Computed values

Calculations on AgCu3O4 (P2) with r2SCAN yield a mean atomic volume of 12 Å^3/atom. Calculations on MoTi4GeSi2 (Imm2) (-1.2% biaxial strain in the (001) plane) with HSE06 yield a mean atomic volume of 15 Å^3/atom. With MACE-MPA-0 (machine-learned potential), we obtain for Fe4MoTa (P-3m1) a mean atomic volume of 13 Å^3/atom. Calculations on tausonite (strontium titanium trioxide) with r2SCAN yield a mean atomic volume of 12 Å^3/atom. Measurements on SrTiO3 (Pm-3m) find a volume of 11.91 Å³/atom (diffraction).